First-principles data

formula & symmetry & system & theory & remark & computed band gap [eV] & experiment \\
\hline
Hg7S2Te5 & R3m & at 2 GPa & PBEsol+D3(BJ) & - & 0.0 & - \\
Cu4Si2TeSe5 & Cm & - & HSE06 hybrid DFT & - & 0.8 & - \\
CsCl-type barium sulphide & - & - & HLE17 & - & 2.3 & BaS (rock salt, Fm-3m): band gap = 3.8 eV \\
C6H12N2PdS4 & P-1 & under biaxial strain of -3% in the (100) plane, other dimensions fixed & HSE06+D3 & - & 3.4 & - \\
orthorhombic calcium zirconium oxide & Pnma & biaxial ε_∥ = +0.8%, (010) plane & HSE06 hybrid DFT & - & 5.6 & - \\
MgLaIrGe2 & I-4m2 & ε_[001] = +1.2%, uniaxial & DFT-LDA & - & 0.0 & - \\
Al2Co5Ni & I4/mmm & on the lattice of Fe2Co5Ni & HSE06 hybrid DFT & - & 0.0 & - \\
BaSrMgGa2Bi4 & Cm & - & HSEsol & - & 0.0 & - \\
palmierite-type barium orthovanadate & - & biaxial ε_∥ = +1%, (0001) plane & evGW@r2SCAN & - & 7.2 & unstrained Ba3V2O8 (R-3m): optical gap = 3.57 eV (powder, diffuse reflectance edge) \\
CdZn2O3 & P3m1 & - & DFT (PBEsol) & - & 0.0 & - \\
InAl5P6 & C222 & biaxial ε_∥ = -0.75%, (001) plane & DFT (PBEsol) & - & 1.4 & - \\
Mn5Au3 & P4/mmm & - & MS1 & not the ground state & 0.0 & - \\